PET-OMat-S+D3(BJ) (machine-learned potential) gives In<sub>4</sub>Te<sub>3</sub> [Pnnm, #58] (-3% (100) biaxial strain) a volume of 30 Å³/atom. Experiment gives unstrained In4Te3 (Pnnm) a volume of 31.62 Å³/atom (diffraction).
MACE-MPA-0 (machine-learned potential) predicts that Ru<sub>4</sub>Cr [I4/m, #87] has a volume of 14 Å³/atom.
r2SCAN+D3(BJ) predicts that Zn<sub>4</sub>Cu<sub>3</sub>Ag [P4/mmm, #123] (+1.5% [001] uniaxial strain) has a volume of 13 Å³/atom.
DFT (PBEsol) predicts that Cu<sub>4</sub>Y<sub>2</sub>Sb<sub>5</sub> [I4/mmm, #139] has a volume of 21 Å³/atom.
r2SCAN+rVV10 predicts that SnWHfS<sub>6</sub> [R-3, #148] has a volume of 22 Å³/atom.
PET-OMAD-S (machine-learned potential) predicts that SrP<sub>2</sub> [P2<sub>1</sub>/m, #11] has a volume of 22 Å³/atom.
PET-MAD-S 1.6+D3(BJ) (machine-learned potential) predicts that TaGaO<sub>4</sub> [P1, #1] has a volume of 13 Å³/atom.
MACE-MPA-0 (machine-learned potential) predicts that HgMn<sub>5</sub> [Cmmm, #65] has a volume of 13 Å³/atom.
DFT (r2SCAN) gives TiKCs<sub>2</sub>F<sub>6</sub> [Fm-3m, #225] (-1.5% (111) biaxial strain) a volume of 19 Å³/atom. Measurements on unstrained TiKCs2F6 (Fm-3m) find a volume of 18.93 Å³/atom (diffraction).
DFT (PBEsol) predicts that Zn<sub>6</sub>RuIrLa<sub>8</sub> [Cmmm, #65] has a volume of 24 Å³/atom.
DFT (r2SCAN) gives TiMo7 [Cmmm] (-1% biaxial strain in the (100) plane) a volume of 16 Å³/atom.
DFT (PBEsol) predicts that BiPtBaO<sub>6</sub> [P312, #149] has a volume of 16 Å³/atom.